Computed values

* Mn4FePtNi4 (P4/m, No. 83), (110) face, 9.4 Å film: r2SCAN meta-GGA work function 3.91 eV
* GdSF (P4/nmm), Cl substituting for S, 1 in 8: HSE06 hybrid DFT theoretical widest band gap in the vicinity of the Fermi level 1.804 eV, theoretical occupied-unoccupied gap 0.000 eV; vs measured: undoped GdSF (P4/nmm): band gap 2.53 eV (optical absorption edge)
* MgYSc2Cu4 (R-3m, No. 166), Ag on the Cu site (11-fold site), 1 in 16: r2SCAN meta-GGA density of states N(E) averaged over approximately EF ± 0.4 eV 0.613 states/eV per atom
* HfTaSb2 (P21): r2SCAN meta-GGA ρ 11.99 g/cm³, nearest-neighbor distance averaged over all atoms 2.839 Å, cell parameter a 5.506 Å, b lattice parameter 5.508 Å, unit-cell parameter c 5.507 Å, lattice angle β of the conventional cell 91.01 deg
* Ba4SnF10 (I4/m, No. 87), (100) face, 9.6 Å film: HSE06 hybrid DFT theoretical energy band gap 3.55 eV
* orthorhombic AgGaS2, Se on the S site (site 2 of 2), 1 in 16: DD-RSH-CAM theoretical widest band gap in the vicinity of the Fermi level 2.821 eV, theoretical occupied-unoccupied gap 2.821 eV; vs measured: AgGaS2 (Pna21): band gap 2.7 eV (nanostructure, 295 K, optical absorption)
* BaPdO3 (C2/m), (010) surface, 5.6 Å film: DFT (PBEsol) ionization energy 4.60 eV
* rutile-type WO2, (101) face, 4.7 Å film: r2SCAN meta-GGA density of states N(E) averaged over approximately EF ± 0.2 eV 0.191 states/eV per atom
* MnCoGe (Pnma, No. 62), (010) face, 5.6 Å film: HSEsol total magnetic moment per atom 1.94 μB per atom
* ordered Sn0.375Si0.125Ge0.5 (Amm2, No. 38), neutral Si-on-Ge antisite (site 2 of 3), 32-atom cell: r2SCAN meta-GGA average outward movement of the atoms coordinating the defect site -0.040 Å, maximum host-atom displacement 0.041 Å
* Ti2TaSi6 (C222, No. 21): HSE03 density of states N(E) averaged over approximately EF ± 0.4 eV 0.253 states/eV per atom
* cotunnite HfO2, (010) face, 4.9 Å film: r2SCAN meta-GGA conduction band minimum below the vacuum level 2.67 eV; vs measured: HfO2 (phase not stated): electron affinity 2.7 eV